DFT results

Q: What does rigid-ion Morse (force field) give for nickel zirconium oxide (NiZrO3) in R-3?
A: The incompressibility is 162 GPa.

Q: What does r2SCAN give for B4P3N in P-43m?
A: The incompressibility is 196 GPa.

In the lab, GaAs (F-43m) shows a bulk modulus of 74.8 GPa.
Q: What does r2SCAN give for cubic GaAs?
A: The incompressibility is 72 GPa.

Task: estimate the SevenNet-l3i5 (machine-learned potential) result for ordered GaP0.75Sb0.25 in Amm2 (in the In4P3Sb lattice).
Answer: incompressibility 12 GPa